First-principles data

* Sr2PdO3 (Immm), -1% uniaxial strain along [001]: r2SCAN V/N 15 Å³ per atom; vs measured: unstrained Sr2PdO3 (Immm): volume 15.05 Å³/atom (diffraction)
* HfSn2S3Se3 (Cm): rev-vdW-DF2 (remark: doubtful: the gap is so narrow that the bands may be inverted) CBM effective mass 0.69 m_0
* PbReO3 (P63mc): PBEsol formation energy -1.1 eV/atom
* Sc3In2Ga3 (P-6m2), -1% uniaxial strain along [0001]: CHGNet 0.3.0 (machine-learned potential) E(ε) − E(0) 0.394 meV/atom, σ_uniaxial (tensile > 0) -0.582 GPa